{"formula": "elpasolite Cs2AgBiBr6", "case": "biaxially strained by +3% in the (111) plane", "experiment": "Cs2AgBiBr6 (Fm-3m): smallest direct gap 2.5 eV (film, optical absorption)", "xc": "GGA-PBEsol", "calculated Eg (direct) [eV]": 2.103}
{"formula": "ordered BeSnP1.5Sb0.5", "sg": "C2", "case": "at the lattice parameters of Be2Sn2P3As", "xc": "GW (G₀W₀@HSE06)", "calculated Eg (direct) [eV]": 1.144}
{"formula": "CaLaAuSSe2", "sg": "Cmcm", "case": "at 6 GPa", "xc": "M08-SO", "calculated Eg (direct) [eV]": 4.122}
{"formula": "Pb2Si6C7Ge", "sg": "R3m", "case": "at the lattice parameters of Sn2Si6C7Ge", "xc": "GFN1-xTB (tight binding)", "remark": "doubtful: the gap is so narrow that the bands may be crossed or inverted", "calculated Eg (direct) [eV]": 0.851}